Calculated properties

crystal  space group  case  theory  remark  result  measured
Ca₃ErO₄  Pm-3m, cubic  -  r²SCAN  -  D_calc 5.43 g/cm3; decomposition energy (negative if stable) 99 meV per atom; DOS at EF 0.18 per eV per atom  -
InTaS2  P-6m2  (0001) surface  r²SCAN  -  work function 3.64 eV  -
ordered CaGe₀.₅Si₁.₅  Imm2, orthorhombic  -  r²SCAN  -  D_calc 3.12 g/cm3; decomposition energy (negative if stable) 60 meV per atom; cohesive energy 4.09 eV atom⁻¹; DOS at EF 0.26 per eV per atom  -
Nd₂SnS₄  I-42d, tetragonal  wavelength: 193  HSE06  -  refractive index n at 193 nm from the HSE06 band structure 1.80; optical birefringence at a wavelength of 193 nm based on the HSE06 electronic structure 0.089  -
BaGa(BO3)F2  P63/m  -  r2SCAN+rVV10  -  net spin moment 0.00 μ_B/atom  -
Al₂CS  P-3m1, trigonal  temperature: 300  Boltzmann equation in the hybrid HSE06+D3  -  HSE06-BTE ⟨κl⟩ at 300 K 79.64 W/m-K; lattice thermal conductivity along the least conductive direction at 300 K (BTE, HSE06) 5.80 W/m-K; lattice thermal conductivity anisotropy ratio κ_max/κ_min at 300 K (BTE, HSE06) 20.11; average phonon broadening relative to mode frequency at 300 K from the BTE with the HSE06 hybrid functional 0.45 %; relative weight of the Wigner coherence term in κ_lat at 300 K (BTE with the HSE06 hybrid functional) 0.11 %  -
K2Se5  P212121  -  r2SCAN+rVV10  -  average volume per atom 29.0 Å3/atom  -
Cs2WO4  Pnma  -  r²SCAN  -  bulk modulus 21 GPa  -
Os5PtB4  P-6m2  -  r²SCAN  -  bulk modulus 353 GPa  -
Y₆N₅  C2/m, monoclinic  -  r2SCAN with the coupling to phonons  -  Sommerfeld coefficient γ (r2SCAN, SOC-corrected where applicable) 5.90 mJ/(mol K²)  -
Hg5S4O14  C2  -  G₀W₀@r2SCAN  -  offset of the lowest direct bandgap above the fundamental bandgap in one-shot GW before excitonic corrections 0.08 eV  -
NiVO₂  P2₁/m, monoclinic  -  r²SCAN  -  bulk modulus 164 GPa  -
Zn₃Al₂Si₇Se₄  P-4m2, tetragonal  -  r²SCAN  -  net spin moment 0.00 μ_B/atom  -
In₃VO₄  P6₃, hexagonal  -  r2SCAN+U  -  net spin moment 0.00 μ_B/atom  -
TaCoSb  F-43m  -  r2SCAN, from the Fermi surface  -  average plasma frequency ωp 4.18 eV  -
PbGa₄S₄ (201)  Pa-3, cubic  -  r²SCAN  perhaps lowered by a distortion  E_surf 0.62 J m-2  -
digallium pentatelluride  C2/m, monoclinic  -  HSE06  -  calculated minimum direct band gap 1.22 eV  Ga2Te5 (I4/m): smallest direct gap = 1.36 eV (film, optical absorption corrected for scattering)
Sc4ZnAl3  R-3m  -  r²SCAN  -  modulus of rigidity (G) 48 GPa; modulus of elasticity 121 GPa  -
Rb₃As₉P₂  Pbcn, orthorhombic  -  r2SCAN+rVV10  -  dn_avg/dP 153.26 10⁻³ per GPa; maximum stress-optic constant C 213.54 per TPa; max. AOFM for longitudinal acoustic waves 643.60 10⁻¹⁵ s³/kg; max. Brillouin FOM (n⁷p²/ρv) 6320.9 10⁻⁹ m² s/kg  -
PbCu₂O₂  C2/c, monoclinic  -  r2SCAN+U  -  D_calc 8.06 g/cm3; decomposition energy (negative if stable) 1 meV per atom  -
LiDy₂NbO₆  R3, rhombohedral  -  r2SCAN, static, by perturbation theory  -  static Kurtz–Perry effective NLO coefficient dKP 1.20 pm/V; largest zero-frequency second-harmonic coefficient d for co-polarized fields 1.74 pm/V  -
AlCrP2O2N4  P21/m  temperature: 300, grain: 20  Boltzmann equation in r2SCAN  without scattering by spins  BTE-calculated mean phonon thermal conductivity κph at 300 K using the r²SCAN functional 62.51 W/m-K; κ_lat along the lowest-conductivity axis (T = 300 K, BTE, r²SCAN) 36.41 W/m-K; κph anisotropy ratio (max/min, 300 K, r2SCAN-BTE) 2.47; r2SCAN orientationally averaged lattice thermal conductivity κ_lat for 20 nm grains at 300 K 13.0 W/m-K  -
As₂Te₂S  R-3m, rhombohedral  -  r2SCAN+D4  -  calculated band gap 0.79 eV  -
Hg2NbSbO6  C2  -  HSE06  -  calculated minimum direct band gap 3.14 eV; D_calc 6.51 g/cm3  -
In₂GeTe  I-42d, tetragonal  -  r²SCAN  -  E_form -0.25 eV atom⁻¹  -
LiIn₂N₂  R-3m, rhombohedral  -  r2SCAN+rVV10  -  average volume per atom 15.0 Å3/atom  -
Ba₈Bi₇NiO₂₄  R-3, rhombohedral  -  r²SCAN  -  net spin moment 0.00 μ_B/atom  -
LaAsS  Pnma, orthorhombic  temperature: 900, bands: hse06, carriers: electrons, doping: 19  phonons at Γ and the response to a field (r2SCAN)  -  ε_static as supplied to AMSET 19.1; effective polar optical phonon energy 27 meV  -
PdPt₂Al₆  P-3m1, trigonal  -  r²SCAN  -  net spin moment 0.00 μ_B/atom  -
mercurous molybdate  C2/c, monoclinic  -  HSE06  -  calculated band gap 3.16 eV  -
PtInSe₃  P-3m1, trigonal  -  HSE06  -  calculated band gap 0.37 eV  -
BaPdSi3  I4mm  -  Meep, on r2SCAN  -  ER of the wire-grid polarizer (WGP) at 365 nm 30.6 dB; WGP transmittance at 365 nm 66 %  -